Computed values

1. NaIBr<sub>6</sub> in R-3: vdW-DF-C09 single-crystal elastic constant C33 33.64 GPa, single-crystal elastic constant C44 8.82 GPa, ν<sub>H</sub> 0.327, aggregate compressional wave velocity V<sub>P</sub> 2.955 km s⁻¹, polycrystalline transverse sound velocity 1.498 km s⁻¹, Debye temperature from elastic constants 161.6 K
2. Sc<sub>2</sub>Mg<sub>2</sub>Si<sub>2</sub>O in I4/mmm: DFT (PBEsol) single-crystal elastic constant C33 141.0 GPa, single-crystal elastic constant C44 36.85 GPa, ν<sub>H</sub> 0.255, aggregate compressional wave velocity V<sub>P</sub> 7.401 km s⁻¹, polycrystalline transverse sound velocity 4.245 km s⁻¹, Debye temperature from elastic constants 538.5 K
3. Al<sub>6</sub>P<sub>2</sub>As<sub>3</sub>Sb in P-4m2: DFT (PBEsol) single-crystal elastic constant C33 106.2 GPa, single-crystal elastic constant C44 49.41 GPa, ν<sub>H</sub> 0.274, hardness (Vickers, empirical estimate) 5.862 GPa, aggregate compressional wave velocity V<sub>P</sub> 6.022 km s⁻¹, polycrystalline transverse sound velocity 3.360 km s⁻¹
4. Ta2TiRh9 in P-3m1: DFT (PBEsol) single-crystal elastic constant C33 553.2 GPa, single-crystal elastic constant C44 146.2 GPa, ν<sub>H</sub> 0.257, aggregate compressional wave velocity V<sub>P</sub> 6.170 km s⁻¹, polycrystalline transverse sound velocity 3.527 km s⁻¹, Debye temperature from elastic constants 483.4 K
5. ordered Sr<sub>2</sub>Zn<sub>0.5</sub>Mg<sub>0.5</sub> in P4/mmm: HSE06 hybrid DFT single-crystal elastic constant C33 23.13 GPa, single-crystal elastic constant C44 11.86 GPa, ν<sub>H</sub> 0.246, aggregate compressional wave velocity V<sub>P</sub> 3.185 km s⁻¹, polycrystalline transverse sound velocity 1.848 km s⁻¹, Debye temperature from elastic constants 177.0 K
6. HfTiSSe<sub>3</sub> in P3m1: rVV10 single-crystal elastic constant C33 43.53 GPa, single-crystal elastic constant C44 11.45 GPa, ν<sub>H</sub> 0.239
7. CuHgCa<sub>2</sub>P<sub>2</sub> in P-6m2: HSE06 hybrid DFT single-crystal elastic constant C33 73.52 GPa, single-crystal elastic constant C44 19.41 GPa, ν<sub>H</sub> 0.317, aggregate compressional wave velocity V<sub>P</sub> 4.195 km s⁻¹, polycrystalline transverse sound velocity 2.173 km s⁻¹, Debye temperature from elastic constants 262.2 K
8. Zr3C2N in P-3m1: HSE06 hybrid DFT single-crystal elastic constant C33 491.2 GPa, single-crystal elastic constant C44 192.1 GPa, ν<sub>H</sub> 0.196, aggregate compressional wave velocity V<sub>P</sub> 8.550 km s⁻¹, polycrystalline transverse sound velocity 5.257 km s⁻¹, Debye temperature from elastic constants 742.6 K
9. InLuSe<sub>2</sub> in R3m: DFT (PBEsol) single-crystal elastic constant C33 91.40 GPa, single-crystal elastic constant C44 22.50 GPa, ν<sub>H</sub> 0.268, aggregate compressional wave velocity V<sub>P</sub> 3.254 km s⁻¹, polycrystalline transverse sound velocity 1.833 km s⁻¹, Debye temperature from elastic constants 204.2 K
10. Zn<sub>3</sub>Cu<sub>2</sub>IrZr<sub>3</sub> in P-62m: DFT (PBEsol) single-crystal elastic constant C33 159.8 GPa, single-crystal elastic constant C44 65.22 GPa, ν<sub>H</sub> 0.317, aggregate compressional wave velocity V<sub>P</sub> 4.915 km s⁻¹, polycrystalline transverse sound velocity 2.546 km s⁻¹, Debye temperature from elastic constants 337.9 K
11. Cu<sub>2</sub>RuSc<sub>3</sub> in P4/mmm: DFT (PBEsol) single-crystal elastic constant C33 158.8 GPa, single-crystal elastic constant C44 53.02 GPa, isotropically averaged Drude plasma energy 5.123 eV, ω<sub>p</sub> (basal plane) 4.924 eV, unscreened plasma frequency along c 5.499 eV, direction-averaged ρλ 9.857 10⁻¹⁶ Ω m²
12. Pt<sub>5</sub>ScSi in P4/mmm: DFT (PBEsol) single-crystal elastic constant C33 351.5 GPa, single-crystal elastic constant C44 94.40 GPa, ν<sub>H</sub> 0.313, aggregate compressional wave velocity V<sub>P</sub> 4.718 km s⁻¹, polycrystalline transverse sound velocity 2.459 km s⁻¹, Debye temperature from elastic constants 329.3 K
13. Zn<sub>2</sub>AgCu<sub>2</sub>Ca in P-3m1: HSE06 hybrid DFT single-crystal elastic constant C33 68.19 GPa, single-crystal elastic constant C44 26.06 GPa, ν<sub>H</sub> 0.275, aggregate compressional wave velocity V<sub>P</sub> 4.022 km s⁻¹, polycrystalline transverse sound velocity 2.241 km s⁻¹, Debye temperature from elastic constants 283.9 K
14. ZnAg<sub>2</sub>Pd<sub>2</sub> in I4/mmm: HSE06 hybrid DFT single-crystal elastic constant C33 139.8 GPa, single-crystal elastic constant C44 64.08 GPa, ν<sub>H</sub> 0.333, aggregate compressional wave velocity V<sub>P</sub> 4.101 km s⁻¹, polycrystalline transverse sound velocity 2.050 km s⁻¹, Debye temperature from elastic constants 273.4 K
15. ordered SnS0.5Se0.5Te in P3m1: rVV10 single-crystal elastic constant C33 23.24 GPa, single-crystal elastic constant C44 7.72 GPa, ν<sub>H</sub> 0.357
16. NbSc<sub>2</sub>B<sub>6</sub> in P6/mmm: DFT (PBEsol) single-crystal elastic constant C33 431.3 GPa, single-crystal elastic constant C44 251.4 GPa, ν<sub>H</sub> 0.118, aggregate compressional wave velocity V<sub>P</sub> 10.74 km s⁻¹, polycrystalline transverse sound velocity 7.068 km s⁻¹, Debye temperature from elastic constants 1091 K
17. ZrTi<sub>4</sub>C<sub>4</sub> in I4/m: DFT (PBEsol) single-crystal elastic constant C33 497.6 GPa, single-crystal elastic constant C44 140.7 GPa, ν<sub>H</sub> 0.205, aggregate compressional wave velocity V<sub>P</sub> 8.958 km s⁻¹, polycrystalline transverse sound velocity 5.454 km s⁻¹, Debye temperature from elastic constants 791.4 K
18. AgYS<sub>2</sub> in P3m1: DFT (PBEsol) single-crystal elastic constant C33 106.9 GPa, single-crystal elastic constant C44 9.49 GPa, ν<sub>H</sub> 0.378, aggregate compressional wave velocity V<sub>P</sub> 4.499 km s⁻¹, polycrystalline transverse sound velocity 1.991 km s⁻¹, Debye temperature from elastic constants 237.7 K
19. Cu<sub>4</sub>CaP<sub>2</sub> in R-3m: DFT (PBEsol) single-crystal elastic constant C33 148.8 GPa, single-crystal elastic constant C44 36.21 GPa, ν<sub>H</sub> 0.346, aggregate compressional wave velocity V<sub>P</sub> 5.095 km s⁻¹, polycrystalline transverse sound velocity 2.471 km s⁻¹, Debye temperature from elastic constants 340.3 K
20. Ga<sub>2</sub>CuRh<sub>4</sub>Cr in P4/mmm: DFT (PBEsol) single-crystal elastic constant C33 267.0 GPa, single-crystal elastic constant C44 128.9 GPa, largest atomic spin magnetic moment 2.335 μB, ν<sub>H</sub> 0.341, aggregate compressional wave velocity V<sub>P</sub> 5.579 km s⁻¹, polycrystalline transverse sound velocity 2.743 km s⁻¹
21. NiCoGeSi<sub>3</sub> in R3m: HSE06 hybrid DFT single-crystal elastic constant C33 282.4 GPa, single-crystal elastic constant C44 57.33 GPa, ν<sub>H</sub> 0.324, aggregate compressional wave velocity V<sub>P</sub> 6.734 km s⁻¹, polycrystalline transverse sound velocity 3.439 km s⁻¹, Debye temperature from elastic constants 487.3 K
22. PdHfHg in P4/nmm: DFT (PBEsol) single-crystal elastic constant C33 127.8 GPa, single-crystal elastic constant C44 36.07 GPa, ν<sub>H</sub> 0.354, aggregate compressional wave velocity V<sub>P</sub> 3.350 km s⁻¹, polycrystalline transverse sound velocity 1.593 km s⁻¹, Debye temperature from elastic constants 201.0 K
23. Zn<sub>2</sub>Au<sub>4</sub>HfMg in P4/mmm: DFT (PBEsol) single-crystal elastic constant C33 141.5 GPa, single-crystal elastic constant C44 50.79 GPa, ν<sub>H</sub> 0.403, aggregate compressional wave velocity V<sub>P</sub> 3.432 km s⁻¹, polycrystalline transverse sound velocity 1.385 km s⁻¹, Debye temperature from elastic constants 182.4 K
24. Al<sub>4</sub>RuY<sub>5</sub> in P4/mmm: DFT (PBEsol) single-crystal elastic constant C33 92.72 GPa, single-crystal elastic constant C44 63.08 GPa, ν<sub>H</sub> 0.260, aggregate compressional wave velocity V<sub>P</sub> 5.223 km s⁻¹, polycrystalline transverse sound velocity 2.976 km s⁻¹, Debye temperature from elastic constants 352.1 K
25. BaFeCoP2 in I-4m2: DFT (PBEsol) single-crystal elastic constant C33 137.8 GPa, single-crystal elastic constant C44 60.23 GPa, ν<sub>H</sub> 0.228, aggregate compressional wave velocity V<sub>P</sub> 5.620 km s⁻¹, polycrystalline transverse sound velocity 3.337 km s⁻¹, Debye temperature from elastic constants 427.3 K
26. AgLaN in P4/nmm: DFT (PBEsol) single-crystal elastic constant C33 167.1 GPa, single-crystal elastic constant C44 48.25 GPa, isotropically averaged Drude plasma energy 3.691 eV, ω<sub>p</sub> (basal plane) 3.786 eV, unscreened plasma frequency along c 3.493 eV, direction-averaged ρλ 26.11 10⁻¹⁶ Ω m²
27. CdHfZn4 in P6/mmm: DFT (PBEsol) single-crystal elastic constant C33 157.0 GPa, single-crystal elastic constant C44 20.26 GPa, isotropically averaged Drude plasma energy 5.666 eV, ω<sub>p</sub> (basal plane) 5.305 eV, unscreened plasma frequency along c 6.326 eV, direction-averaged ρλ 12.88 10⁻¹⁶ Ω m²
28. ordered Sr<sub>2</sub>Sb<sub>0.5</sub>As<sub>0.5</sub> in P4/mmm: HSE06 hybrid DFT single-crystal elastic constant C33 70.42 GPa, single-crystal elastic constant C44 12.39 GPa, ν<sub>H</sub> 0.265, aggregate compressional wave velocity V<sub>P</sub> 3.687 km s⁻¹, polycrystalline transverse sound velocity 2.085 km s⁻¹, Debye temperature from elastic constants 207.1 K
29. AuSr<sub>2</sub>P in R3m: DFT (PBEsol) single-crystal elastic constant C33 52.57 GPa, single-crystal elastic constant C44 17.87 GPa, ν<sub>H</sub> 0.290, aggregate compressional wave velocity V<sub>P</sub> 3.214 km s⁻¹, polycrystalline transverse sound velocity 1.747 km s⁻¹, Debye temperature from elastic constants 185.9 K
30. TaNb4 in R-3m: DFT (PBEsol) single-crystal elastic constant C33 235.0 GPa, single-crystal elastic constant C44 53.85 GPa, ν<sub>H</sub> 0.396, aggregate compressional wave velocity V<sub>P</sub> 4.823 km s⁻¹, polycrystalline transverse sound velocity 2.004 km s⁻¹, Debye temperature from elastic constants 259.8 K; vs experimental value: Nb0.8Ta0.2 (alloy, Im-3m): Debye temperature = 257 K (calorimetric, low-temperature specific heat)
31. AlPt<sub>5</sub>Hf in P4/mmm: DFT (PBEsol) single-crystal elastic constant C33 300.5 GPa, single-crystal elastic constant C44 109.7 GPa, ν<sub>H</sub> 0.304, aggregate compressional wave velocity V<sub>P</sub> 4.467 km s⁻¹, polycrystalline transverse sound velocity 2.371 km s⁻¹, Debye temperature from elastic constants 313.7 K
32. RuW<sub>2</sub>Ti<sub>2</sub> in I4/mmm: DFT (PBEsol) single-crystal elastic constant C33 394.1 GPa, single-crystal elastic constant C44 89.45 GPa, ν<sub>H</sub> 0.302, aggregate compressional wave velocity V<sub>P</sub> 5.488 km s⁻¹, polycrystalline transverse sound velocity 2.924 km s⁻¹, Debye temperature from elastic constants 394.4 K